Calculated properties

CaSnO3 (Pnma) by DFT-r2SCAN => cohesive energy E$_{coh}$ 5.25 eV per atom
FeGa$_{3}$ (P4$_{2}$/mnm), on the r2SCAN structure by diffusion Monte Carlo => cohesive energy E$_{coh}$ 3.03 eV per atom
Cs$_{3}$As (P6$_{3}$cm) by HSE06+D3 => formation enthalpy -0.41 eV per atom
EuCd$_{2}$P$_{2}$ (P$\bar{3}$m1) by HSEsol => calculated E$_{g}$ (direct) 0.92 eV; vs measured: band gap = 1.23 eV (4 K, infrared transmission edge)
Tl$_{2}$SnS$_{3}$ (C2/m) by PBE0 => formation enthalpy -0.46 eV per atom
Li$_{2}$MoO$_{4}$ (R$\bar{3}$) by DFT-HSE06 (remark: of the electrons alone, at long wavelengths) => real part of the refractive index 1.63, refractive index anisotropy (Δn) 0.00677
cubic perovskite KCoF$_{3}$ by PBE0 => unit-cell parameter a 4.083 Å; vs measured: a = 4.08 Å (perovskite, cubic perovskite cell)
monoclinic La$_{2}$Ti$_{2}$O$_{7}$ by DFT-r2SCAN => volume 12.7 Å3/atom; vs measured: volume = 12.65 Å³/atom (diffraction)
orthorhombic Sb2Se3 (Pnma), on the r2SCAN+rVV10 structure by G₀W₀@HSE06 => calculated E$_{g}$ (direct) 1.60 eV; vs measured: smallest direct gap = 1.22 eV
cubic SrTiO3 (Pm-3m) by DFT-HSE06 => calculated E$_{g}$ (direct) 3.73 eV; vs measured: smallest direct gap = 3.75 eV (cubic perovskite, Γ-Γ)
skutterudite LaRu$_{4}$P$_{12}$ by rVV10 => formation enthalpy -0.63 eV per atom
CsTbCdSe$_{3}$ (Cmcm) by HSEsol => formation enthalpy -1.56 eV per atom